Within r²SCAN, MnFe2Pd3 [P4/mmm, No. 123] (lattice fixed to that of MnFe2Co3) is found to have a net magnetic moment of 1.9 μB per atom.

Within MACE-MPA-0 (machine-learned potential), LuSbO4 [I4_1/a, No. 88] is found to have a formation energy of -2.5 eV per atom.

Ag2NiAl3 [P4/mmm] (on the lattice of Rh2NiAl3) was studied in HSE06, where its computed band gap equals 0.0 eV.

Within rSCAN, In2Al5As4Bi3 [R3m] (remark: doubtful: it includes the strain energy of another functional's geometry) is found to have a formation energy of -0.3 eV per atom.

Within evGW0@PBEsol, ScCd3AlO6 [R3m, No. 160] is found to have a computed band gap of 1.9 eV.

Within GGA-PBEsol, LaEuPo2 [P4/mmm, No. 123] is found to have an elastic constant C12 of 53.56 GPa, an elastic constant C13 of 7.28 GPa, an elastic constant C33 of 123.6 GPa, an elastic constant C44 of 11.38 GPa, a largest spin moment on one atom of 6.885 μB and a Poisson's ratio (Hill average) of 0.282.

Within OFR2, Hf3Fe2Ni [P4/mmm, No. 123] (+1% strain applied along the [100] axis) is found to have a density of states within about 0.2 eV of the Fermi level of 0.781 states/eV per atom, an energy relative to the unstrained cell of 1.096 meV/atom and a uniaxial stress, positive in tension of 2.466 GPa.

MnZnS2 [P-4m2] (on the lattice of MnZnSe2) was studied in MGGAC, where its net magnetic moment equals 0.0 μB per atom.

When GaP (F-43m) is measured, the volume is 20.24 Å³/atom (diffraction). zinc-blende GaP [F-43m, No. 216] was studied in AFQMC, where its volume equals 20 Å³ per atom.

When CdS (F-43m) is measured, the band gap is 2.41 eV (cubic). Within GLLB-SC, zinc-blende CdS [F-43m] is found to have a computed smallest direct gap of 2.291 eV.

BaCdGe [P6_3/mmc, No. 194] was studied in r2SCAN+rVV10 (remark: doubtful: it includes the strain energy of another functional's geometry), where its formation energy equals -0.6 eV per atom.

Within r²SCAN, Sc3CuO6 [P-1, No. 2] ((010) plane strained biaxially by +1.5%) is found to have a volume of 11 Å³ per atom.